Calculated properties

When Mn₄Be₃Si₃O₁₂S in P-43n is calculated with r2SCAN+D4, the elastic stiffness constant C33 is 172 GPa, the elastic stiffness constant C44 is 54.6 GPa and the elastic stiffness constant C66 is 54.6 GPa.
When zinc-blende copper monochloride in F-43m is calculated with RPBE, the elastic stiffness constant C33 is 45.9 GPa, the elastic stiffness constant C44 is 16.6 GPa and the elastic stiffness constant C66 is 16.6 GPa. Experiment gives it a C44 of 13.6 GPa (cubic, single crystal, 298 K).
When TiBaSi₃O₉ in P-6c2 is calculated with vdW-DF2, the elastic stiffness constant C33 is 198 GPa, the elastic stiffness constant C44 is 53.4 GPa and the elastic stiffness constant C66 is 57.5 GPa.
When NdPO4 in P21/c is calculated with rev-vdW-DF2, the elastic stiffness constant C33 is 200 GPa, the elastic stiffness constant C44 is 55.8 GPa and the elastic stiffness constant C66 is 52.3 GPa.
When sellaite (magnesium difluoride) is calculated with r2SCAN+D4, the elastic stiffness constant C33 is 210 GPa, the elastic stiffness constant C44 is 57.3 GPa and the elastic stiffness constant C66 is 104 GPa. Experimentally, MgF2 (P42/mnm) has a C33 of 204.9 GPa (single crystal, 300 K), a C44 of 56.5 GPa (single crystal) and a C66 of 97.8 GPa (single crystal, 298 K, ultrasonic pulse).
When α-nickel sulphide is calculated with r2SCANh, the elastic stiffness constant C33 is 186 GPa, the elastic stiffness constant C44 is 46.9 GPa and the elastic stiffness constant C66 is 58.6 GPa.
We ran r2SCAN+D3 on rutile titanium(IV) oxide in P4₂/mnm and found that its elastic stiffness constant C33 is 523 GPa, its elastic stiffness constant C44 is 130 GPa and its elastic stiffness constant C66 is 243 GPa. Experimentally, it has a C33 of 484 GPa (single crystal, 300 K), a C44 of 125 GPa (rutile, single crystal, 293 K) and a C66 of 192 GPa.
We ran B3LYP on AlB2-type ScB2 in P6/mmm and found that its elastic stiffness constant C33 is 398 GPa, its elastic stiffness constant C44 is 178 GPa and its elastic stiffness constant C66 is 224 GPa.
We ran DFT-PBE on half-Heusler BiPdEr and found that its elastic stiffness constant C33 is 127 GPa, its elastic stiffness constant C44 is 39.8 GPa and its elastic stiffness constant C66 is 39.8 GPa.
When BaSO₄ (barium sulphate) in Pnma is calculated with DFT (r2SCAN), the elastic stiffness constant C33 is 109 GPa, the elastic stiffness constant C44 is 7.2 GPa and the elastic stiffness constant C66 is 25.1 GPa.
We ran B3LYP on zinc-blende cadmium(II) sulfide and found that its elastic stiffness constant C33 is 68.3 GPa, its elastic stiffness constant C44 is 28.0 GPa and its elastic stiffness constant C66 is 28.0 GPa.
We ran hybrid DFT (HSE06) on bromellite (beryllium monoxide) and found that its elastic stiffness constant C33 is 502 GPa, its elastic stiffness constant C44 is 149 GPa and its elastic stiffness constant C66 is 168 GPa. Measurements on it find a C33 of 491.6 GPa (bromellite, single crystal), a C44 of 147.7 GPa (wurtzite, 298 K, ultrasonic) and a C66 of 167 GPa (from X-ray data).
When α-silver gallate is calculated with optB86b-vdW, the elastic stiffness constant C33 is 416 GPa, the elastic stiffness constant C44 is 14.2 GPa and the elastic stiffness constant C66 is 75.7 GPa.
We ran DFT-PBEsol on TiOCl (titanium(III) oxide chloride) in Pmmn and found that its elastic stiffness constant C33 is 4.8 GPa, its elastic stiffness constant C44 is 2.0 GPa and its elastic stiffness constant C66 is 42.4 GPa.
We ran BLYP on B1 lanthanum monotelluride and found that its elastic stiffness constant C33 is 113 GPa, its elastic stiffness constant C44 is 9.3 GPa and its elastic stiffness constant C66 is 9.3 GPa.
When tetragonal Pb₂CsBr₅ is calculated with r2SCAN+D3, the elastic stiffness constant C33 is 18.5 GPa, the elastic stiffness constant C44 is 10.5 GPa and the elastic stiffness constant C66 is 17.3 GPa.
When EuO (europous oxide) in Fm-3m is calculated with HSE06+D3, the elastic stiffness constant C33 is 216 GPa, the elastic stiffness constant C44 is 55.4 GPa and the elastic stiffness constant C66 is 55.4 GPa. In the lab, EuO (Fm-3m) shows a C44 of 54.2 GPa (78 K).
We ran BEEF-vdW on CaWO4 in I41/a and found that its elastic stiffness constant C33 is 106 GPa, its elastic stiffness constant C44 is 28.6 GPa and its elastic stiffness constant C66 is 35.2 GPa. As measured, it has a C33 of 125 GPa (scheelite, single crystal, 298 K), a C44 of 33.7 GPa (scheelite, single crystal, 298 K) and a C66 of 44.9 GPa (single crystal, 293 K).
We ran vdW-DF3-opt2 on Lu₂O₃ (lutetium(III) oxide) in Ia-3 and found that its elastic stiffness constant C33 is 237 GPa, its elastic stiffness constant C44 is 79.2 GPa and its elastic stiffness constant C66 is 79.2 GPa.
When YNi₂B₂C (yttrium nickel borocarbide) in I4/mmm is calculated with r2SCAN+rVV10, the elastic stiffness constant C33 is 288 GPa, the elastic stiffness constant C44 is 68.2 GPa and the elastic stiffness constant C66 is 142 GPa. As measured, it has a C33 of 256.1 GPa (77 K, ultrasonic phase method), a C44 of 64.3 GPa (77 K, ultrasonic phase method) and a C66 of 142 GPa (single crystal, 300 K, resonant ultrasound spectroscopy).
We ran vdW-DF2 on alpha-hexaboron monoxide and found that its elastic stiffness constant C33 is 451 GPa, its elastic stiffness constant C44 is 180 GPa and its elastic stiffness constant C66 is 233 GPa.
We ran SCAN on C15 V₂Ta in Fd-3m and found that its elastic stiffness constant C33 is 256 GPa, its elastic stiffness constant C44 is 25.7 GPa and its elastic stiffness constant C66 is 25.7 GPa.
We ran hybrid DFT (HSE06) on CdSiP2 in I-42d and found that its elastic stiffness constant C33 is 111 GPa, its elastic stiffness constant C44 is 58.2 GPa and its elastic stiffness constant C66 is 55.0 GPa.
When half-Heusler hafnium nickel stannide in F-43m is calculated with DFT-PBEsol, the elastic stiffness constant C33 is 264 GPa, the elastic stiffness constant C44 is 79.0 GPa and the elastic stiffness constant C66 is 79.0 GPa.
When Au (gold) is calculated with vdW-DF-cx, the elastic stiffness constant C33 is 186 GPa, the elastic stiffness constant C44 is 35.5 GPa and the elastic stiffness constant C66 is 35.5 GPa. Experimentally, Au (Fm-3m) has a C44 of 43.6 GPa (single crystal, 298 K).
We ran SCAN on rock-salt lead monotelluride in Fm-3m and found that its elastic stiffness constant C33 is 114 GPa, its elastic stiffness constant C44 is 15.6 GPa and its elastic stiffness constant C66 is 15.6 GPa. Experiment gives it a C44 of 13.43 GPa (altaite, 298 K).
When RbCaF₃ (rubidium calcium trifluoride) in Pm-3m is calculated with r2SCAN0, the elastic stiffness constant C33 is 125 GPa, the elastic stiffness constant C44 is 21.3 GPa and the elastic stiffness constant C66 is 21.3 GPa.
When perovskite potassium trifluoromagnesate in Pm-3m is calculated with SCAN, the elastic stiffness constant C33 is 163 GPa, the elastic stiffness constant C44 is 52.0 GPa and the elastic stiffness constant C66 is 52.0 GPa. Experimentally, it has a C44 of 50 GPa (298 K, ultrasonic pulse superposition).
When Ti₄AlN₃ in P6₃/mmc is calculated with PBE0, the elastic stiffness constant C33 is 406 GPa, the elastic stiffness constant C44 is 175 GPa and the elastic stiffness constant C66 is 160 GPa.
We ran r2SCANh on α-dimanganese silicate and found that its elastic stiffness constant C33 is 261 GPa, its elastic stiffness constant C44 is 53.6 GPa and its elastic stiffness constant C66 is 43.3 GPa.
We ran SCAN on Ca₂CuO₃ (dicalcium cuprate) in Immm and found that its elastic stiffness constant C33 is 284 GPa, its elastic stiffness constant C44 is 114 GPa and its elastic stiffness constant C66 is 42.9 GPa.
We ran HSEsol on α-hafnium metal and found that its elastic stiffness constant C33 is 216 GPa, its elastic stiffness constant C44 is 74.0 GPa and its elastic stiffness constant C66 is 70.3 GPa. When it is measured, the C33 is 196.9 GPa (single crystal, 298 K), the C44 is 55.7 GPa (hexagonal, single crystal, 293 K) and the C66 is 52 GPa (single crystal, 298 K).